Compound & Symmetry & Case & Functional & Remark & Result & expt. \\
\hline
(010)-oriented CuAlSSe surface & No. 9 & 15.3 Å film & HLE16 & - & electron affinity 4.43 eV & - \\
skippenite (Bi$_2$Se$_2$Te) & No. 166 & - & optB88-vdW & - & calculated widest gap near the Fermi level 0.719 eV; calculated gap between filled and empty levels 0.719 eV & Bi2Se2Te (alloy, R-3m): band gap = 0.25 eV (ARPES at 10-80 K) \\
cubic BaSnO3 & Pm-3m & Hf substituting for Sn, 1 in 8 & mBEEF & doubtful: it includes the strain energy of another functional's geometry & substitution energy -6.36 eV & - \\
(110)-oriented Ir$_4$CoAl$_5$ surface & No. 123 & 4.2 Å film & hybrid DFT (HSE06) & - & work function 4.90 eV & - \\
Ru$_2$PtAg & No. 8 & Ru$_{Pt}^{×}$ defect, 36-atom cell & hybrid DFT (HSE06) & - & density of states within about 0.4 eV of the Fermi level 0.661 states/eV per atom & - \\
Ti3Co2Ga3 & P-62m & (10-10) surface, 5.7 Å film & DFT (LDA) & - & density of states within about 0.2 eV of the Fermi level 0.800 states/eV per atom & - \\
(11$\bar{2}$0)-oriented HfTi$_3$C$_2$N$_2$ surface & No. 160 & 6.1 Å film & DFT (PBEsol) & - & work function 3.55 eV & - \\
Ti$_3$TaRu$_4$ & No. 123 & - & DFT (PBEsol) & - & bulk modulus 242 GPa & - \\